Simulation summary

GaN [P63/mmc] by HSE06@PBE → computed Eg 2.19 eV; vs measured: GaN (2H, P63mc): band gap 3.5 eV (2 K, gap at Gamma)
lanthanum tantalate [No. 15] by GGA-PBE → cell volume per atom 14.1 Å^3/atom; vs measured: LaTaO4 (Cmc21): volume 13.72 Å³/atom (diffraction)